Computed values

[DFT (LDA)] Cd2CaS3 (space group Cmmm), on the lattice of SrCd2S3: calculated band-gap energy = 0.00 eV
[hybrid DFT (HSE06)] Zr2TiHfO8 (space group P-1), +3% biaxial strain in the (001) plane, other dimensions held: calculated band-gap energy = 3.86 eV
[DFT-PBE] cadmium selenide, nanosheet: calculated band-gap energy = 0.44 eV
[hybrid DFT (HSE06)] Na6Se2O8FCl (space group Fm-3m), on the lattice of Na6S2O8FCl: calculated band-gap energy = 6.10 eV
[GW (G0W0@PBE)] strontium titanate (space group R3m): calculated band-gap energy = 3.72 eV [experiment: SrTiO3 (Pm-3m): band gap = 3.2 eV (powder, photoelectrochemical photocurrent spectrum)]
[hybrid DFT (HSE06)] molybdenum disulfide, nanosheet, +0.8% uniaxial strain in its plane, at right angles to a shortest lattice vector: calculated band-gap energy = 2.11 eV
[GW (G0W0@PBE)] GeSi3 (space group P3m1), +2% biaxial strain in the (10-10) plane, other dimensions held: calculated band-gap energy = 0.74 eV
[WC] Si2N2O (space group Cmc21), +1% uniaxial strain along [100]: calculated band-gap energy = 5.03 eV
[DFT-PBE] Sn2YKO6 (space group P4/mmm): calculated band-gap energy = 1.55 eV
[DFT-PBE] LiNiO2 (space group Imma): calculated band-gap energy = 0.00 eV [experiment: LiNiO2 (R-3m): band gap = 0.4 eV (powder)]
[revPBE] Sn3TiS4Se4, nanosheet (remark: doubtful: the gap is so narrow that the bands may be crossed or inverted): calculated band-gap energy = 0.08 eV
[HSE06@PBE] willemite-II silicon nitride (space group I-43d): calculated band-gap energy = 5.50 eV [experiment: Si3N4 (amorphous): band gap = 5.0 eV (approximate value)]
[DFT (LDA)] Zr2CaSrO6 (space group I-42m): calculated band-gap energy = 3.68 eV
[DFT (r2SCAN)] GaInSc2O6 (space group P1), P1 order with 57% unlike pairs (remark: doubtful: the cells may differ in a second way, such as a distortion that only some of them made, so their differences needn't come from the stated change): calculated band-gap energy = 3.24 eV
[DFT-PBEsol] Ti6ZrN7 (space group C2/m), +1.6% biaxial strain in the (001) plane, other dimensions held: calculated band-gap energy = 0.00 eV
[DFT-PBE] BeLiAs (space group P4/nmm), +2% uniaxial strain along [100], other dimensions held: calculated band-gap energy = 0.83 eV
[hybrid DFT (HSE06)] Sn2Ge2SeS2Te (space group Pm), Pm order with 67% unlike pairs: calculated band-gap energy = 0.68 eV
[HSE06@PBE] Al2BN3 (space group P3m1), at 6 GPa: calculated band-gap energy = 5.79 eV
[DFT-PBE] AlIn4P3Sb2 (space group R3m): calculated band-gap energy = 0.00 eV
[DFT (r2SCAN)] AlIn2YN4 (space group I-4m2): calculated band-gap energy = 0.55 eV
[vdW-DF-cx] IrRuNa4O6 (space group C2), at 2 GPa: calculated band-gap energy = 0.16 eV
[DFT-PBE] V3MoO8 (space group Cm), at 6 GPa: calculated band-gap energy = 0.00 eV
[HSE06@PBE] wurtzite ZnO (space group P63mc), at 8 GPa: calculated band-gap energy = 2.69 eV [experiment: ZnO (P63mc) at ambient pressure: band gap = 3.2 eV (bulk)]
[hybrid DFT (HSE06)] Hg4PbSeTe4 (space group R3m): calculated band-gap energy = 0.17 eV
[DFT-PBE] alpha-magnesium hydride: calculated band-gap energy = 3.73 eV
[PBE+U] lanthanum ferrite (space group R3m): calculated band-gap energy = 2.57 eV
[PBE+SOC] PbNbCSn (space group P3m1), at 1 GPa: calculated band-gap energy = 0.00 eV
[DFT (r2SCAN)] WHfO5 (space group Pm), +2.4% uniaxial strain along [001]: calculated band-gap energy = 1.06 eV
[HSEsol] titanium dioxide-B: calculated band-gap energy = 4.35 eV [experiment: band gap = 3.0 eV (TiO2 (B), n-type)]
[PBEsol+D3] Zn6SeTe5 (space group P-3m1): calculated band-gap energy = 0.00 eV
[DFT-PBE] SiSn (space group Pmma), -2.4% biaxial strain in the (100) plane: calculated band-gap energy = 0.00 eV
[GW (G0W0@PBE)] arsenic pentafluoride (space group I4/m): calculated band-gap energy = 7.72 eV